{"formula": "cubic TiIrPdCu", "sg": "#216", "xc": "PBEsol+DMFT", "calculated bandgap [eV]": 0.0}
{"formula": "trigonal Co3PdNi2", "sg": "#156", "case": "(11-20)-oriented surface, 3.8 Å thick film", "xc": "r²SCAN+rVV10", "remark": "doubtful: it includes the strain energy of another functional's geometry", "surface energy [J/m2]": 2.5}
{"formula": "Ni2GaGe2", "sg": "Pmmn", "case": "(100) surface, 4.0 Å film", "xc": "HSE", "remark": "doubtful: it includes the strain energy of another functional's geometry", "surface energy [J/m2]": 1.0}
{"formula": "Rh5Pt", "sg": "P4/mmm", "case": "(110) surface, 7.6 Å film", "xc": "GGA-PBEsol", "D(E) averaged from about 0.2 eV below to about 0.2 eV above EF [states/eV per atom]": 1.817}
{"formula": "monoclinic Hf3PTe3", "sg": "#11", "case": "Se on the Te site (4-fold site), 1 out of 12", "xc": "HSE12s", "D(E) averaged from about 0.4 eV below to about 0.4 eV above EF [states/eV per atom]": 0.293}
{"formula": "cubic Fr2NaTlF6", "sg": "#225", "case": "O on the F site, 16.7% O substitution", "xc": "TASK", "total magnetization of the cell [Bohr magnetons]": 0.999, "maximum atom-resolved spin moment [Bohr magnetons]": 0.852}
{"formula": "BaNiSn", "sg": "P213", "case": "(001) surface, 3.4 Å film", "xc": "r²SCAN", "remark": "doubtful", "D(E) averaged from about 0.2 eV below to about 0.2 eV above EF [states/eV per atom]": 1.046}
{"formula": "Cd3S2Te", "sg": "P3m1", "case": "(11-20) surface, 10.7 Å film", "xc": "r²SCAN+rVV10", "CBM depth below vacuum [eV]": 4.1}
{"formula": "rhombohedral CdCN2", "sg": "#166", "case": "Ti on the Cd site, 1 out of 16", "xc": "r²SCAN+rVV10", "calculated largest energy gap near the Fermi level [eV]": 2.261, "calculated HOMO-LUMO energy gap ΔEHL [eV]": 0.416}
{"formula": "scheelite-type CaMoO4", "sg": "#88", "case": "Lu on the Ca site, 1 out of 8", "lab value": "undoped CaMoO4 (I41/a): band gap = 3.87 eV (powder, optical band gap)", "xc": "SCAN+rVV10", "calculated largest energy gap near the Fermi level [eV]": 3.362, "calculated HOMO-LUMO energy gap ΔEHL [eV]": 0.000}
{"formula": "tetragonal SmCo2Si2", "sg": "#139", "xc": "PBEsol+DMFT", "largest long-lived d-shell local moment in the paramagnetic state [Bohr magnetons]": 0.128, "largest instantaneous d-shell magnetic moment [Bohr magnetons]": 1.380, "quasiparticle mass renormalization": 1.233}
{"formula": "monoclinic Ga3SeS2", "sg": "#8", "xc": "r²SCAN", "calculated bandgap [eV]": 1.8}
{"formula": "cubic CsVCl6", "sg": "#216", "case": "(110)-oriented surface, 10.6 Å thick film", "xc": "GGA-PBEsol", "E_vac − E_VBM [eV]": 7.0}
{"formula": "Sr2ScSbO6", "case": "(010)-oriented film, thickness t ≈ 11 Å", "xc": "HSE", "calculated bandgap [eV]": 3.7}
{"formula": "tetragonal LaIrSbO", "sg": "#129", "case": "neutral Ir antisite on the La site, 32-atom cell, chemical potentials of the pure elements", "xc": "r²SCAN-L", "remark": "doubtful: it includes the strain energy of another functional's geometry", "energy of formation [eV]": 6.7}
{"formula": "fluorite-type PtSn2", "case": "Ir on the Pt site, 1 out of 8", "xc": "r²SCAN", "substitution energy [eV]": 0.3}